Simulation summary

compound, symmetry, system, theory, remark, result, experiment
Chevrel-phase Mo6InSe8, "R-3, no. 148", (0001) plane strained biaxially by +2%, GFN1-xTB (tight binding), -, calculated E_gap 0.00 eV, "unstrained Mo6InSe8 (Mo6PbS8 type, R-3): band gap = 0 eV (a metal, no gap)"
ordered In0.5Al0.5Sb, "P-4m2, no. 115", -, GW (G0W0 from PBE), -, calculated E_gap 0.78 eV, -
ScB3N4, "Imm2, no. 44", at 3 GPa, rVV10, -, cell volume per atom 9.4 Å³ per atom, -
GeC, F-43m, on the lattice of SiC, DFT-r2SCAN, -, longitudinal sound speed in the polycrystalline material 9.233 km s⁻¹; transverse sound velocity v_t of the polycrystalline aggregate 5.217 km s⁻¹; Debye characteristic temperature from elastic data 793.4 K, -
ZrSn3S8, -, "two-dimensional structure, uniaxial strain ε_yy = +0.75%, y in-plane and ⊥ shortest lattice vector", DFT (LDA), doubtful: the differences between the cells may be largely numerical noise or rounding, electron band mass 0.37 m₀, -
beta-trilithium phosphate, -, "under biaxial strain of +1.5% in the (100) plane, other dimensions fixed", TPSS, -, calculated E_gap 5.96 eV, "unstrained Li3PO4 (Pnma): optical gap = 8.16 eV (single crystal, 293 K, optical absorption edge at K = 100 cm-1)"
GeSb2S4, -, sheet, DFT (LDA), doubtful: the gap is so narrow that the bands may be crossed or inverted, calculated lowest direct bandgap 0.424 eV, -
NbP (niobium phosphide), "P-6m2, no. 187", (10-10) plane strained biaxially by -1.5%, optB88-vdW, -, cell volume per atom 16.1 Å³ per atom, -
WO2 (tungsten dioxide), "P4_2/mnm, no. 136", using the SnO2 cell parameters, DFT-PBEsol, -, ⟨d_NN⟩ 2.013 Å; mean bond length between the W site and its 6 nearest neighbours 2.079 Å, -
Fe4Co5Ni, "P4/mmm, no. 123", +3% uniaxial deformation along [100], DFT-PBEsol, -, net magnetic moment μ 1.95 μB/atom, -
R-niobium(V) oxide, "C2/m, no. 12", (001) plane strained biaxially by +1%, HSE06@PBE, doubtful: the result may owe much to the strain of another method's geometry, calculated lowest direct bandgap 4.889 eV, "unstrained Nb2O5 (orthorhombic, Pbam): band gap = 3.5 eV"
Au4PbSiP2Bi2, "Amm2, no. 38", -, PET-OMat-S (machine-learned potential), -, enthalpy of formation 0.22 eV/atom, -
ordered In0.5Al0.5P, "Ima2, no. 46", -, r2SCAN+D3(BJ), -, total-energy difference E − E(ordered P-4m2) 7.707 meV atom⁻¹, -
MoReSe4, "R3m, no. 160", -, rev-vdW-DF2, -, cell volume per atom 20.4 Å³ per atom, -
AlB5N4As2, "P3m1, no. 156", -, rVV10, -, calculated E_gap 0.00 eV, -
tetragonal LaOBiS2, -, -, r2SCAN+rVV10, without LO-TO splitting, maximum zone-center phonon frequency (no LO-TO splitting) 505 cm⁻¹, -
VTaSe4, "P-6m2, no. 187", alternating spin-up and spin-down (0001) planes, DFT-PBE, doubtful: it includes the strain energy of another functional's geometry, energy relative to the solution obtained from ferromagnetic initial spins 5.96 meV per V atom, -
Ga2TeSe, P-3m1, -2.4% uniaxial strain along [0001], DFT-HSE06, -, calculated E_gap 0.92 eV, "GaTe0.5Se0.5 (alloy, monoclinic, C2/m): band gap = 1.8 eV (nanostructure, photoluminescence)"
PbZnSSe, P4/mmm, -, DFT (LDA), -, density of states within about 0.2 eV of the Fermi energy 0.223 states/eV per atom; ⟨v_F⟩ 7.500 10⁵ m/s, -
TlAlPAs, "Pmm2, no. 25", -, DFT-r2SCAN, -, frequency of the lowest Γ-point optical mode (negative values denote imaginary frequencies) 63.72 cm⁻¹, -
Ni2Zn2SbAs, P4mm, -1.5% uniaxial strain along [001], optB88-vdW, -, cell volume per atom 15.3 Å³ per atom, -
δ-niobium mononitride, -, -, optB88-vdW, -, cell volume per atom 11.0 Å³ per atom, volume = 10.57 Å³/atom (diffraction)
hydrogen bromide phase III, "Cmc2_1, no. 36", -, r2SCAN+D3(BJ), doubtful, cell volume per atom 22.0 Å³ per atom, volume = 23.36 Å³/atom (diffraction)
PbZrS3, "Pnma, no. 62", -, HSE06@PBE, -, calculated E_gap 2.34 eV, -